{"compound": "cubic BaF2", "space_group": "Fm-3m", "experiment": "electronic permittivity 2.16", "method": "DFT (PBE)", "lowest ω_opt(Γ) (< 0 if imaginary) [cm^-1]": 164.9, "orientationally averaged electronic relative permittivity ε_r,∞": 2.332}
{"compound": "BaCaZr2O6", "space_group": "Fm-3m", "method": "DFT (PBEsol)", "lowest ω_opt(Γ) (< 0 if imaginary) [cm^-1]": -195.5}
{"compound": "MgAgCu", "space_group": "#74", "system": "ε_[010] = +2%, uniaxial", "method": "DFT (PBEsol)", "longest Ag–neighbour distance in the first coordination sphere [Å]": 3.068, "average lateral strain [%]": -0.723}
{"compound": "Mg₂Pb (magnesium plumbide)", "space_group": "#225", "experiment": "volume 26.62 Å³/atom (diffraction)", "method": "PBE+SOC", "volume per atom [Å³/atom]": 27.8}
{"compound": "dhcp aluminum", "system": "(0001)-plane biaxial strain: +2%", "method": "MEAM (force field)", "lowest ω_opt(Γ) (< 0 if imaginary) [cm^-1]": 97.06}
{"compound": "ordered Sc₀.₅In₀.₅N", "space_group": "#166", "method": "DFT-LDA", "ΔH_f [eV per atom]": -1.18}
{"compound": "CeAl₄", "space_group": "#139", "method": "PET-OMat-S (machine-learned potential)", "lowest ω_opt(Γ) (< 0 if imaginary) [cm^-1]": 105.6}
{"compound": "NbP (niobium phosphide)", "space_group": "#109", "system": "ε_[110] = -0.8%, uniaxial", "method": "DFT (PBEsol)", "strain-induced change in total energy [meV atom⁻¹]": 1.300, "tension-positive uniaxial stress [GPa]": -3.038}
{"compound": "Zn₂Al₂S₅", "space_group": "#164", "method": "HSE06 hybrid DFT", "calculated bandgap [eV]": 1.29}
{"compound": "Cs₂AuSbCl₆", "space_group": "#123", "method": "PET-MAD-S 1.6 (machine-learned potential)", "volume per atom [Å³/atom]": 32.0}
{"compound": "InSbSe₃", "space_group": "#160", "system": "using the BiSbSe₃ cell parameters", "method": "PET-OMAD-S+D3(BJ) (machine-learned potential)", "lowest ω_opt(Γ) (< 0 if imaginary) [cm^-1]": 45.65}
{"compound": "ordered Mg₀.₈Zn₀.₂O", "space_group": "#87", "system": "(001)-plane biaxial strain: +1%", "method": "DFT (PBEsol)", "unit cell dimension a [Å]": 6.745, "unit cell dimension c [Å]": 4.191, "mass density [g/cm^3]": 4.225, "mean nearest-neighbour distance [Å]": 2.096, "d_min(Zn–first shell) [Å]": 2.095, "longest Zn–neighbour distance in the first coordination sphere [Å]": 2.166}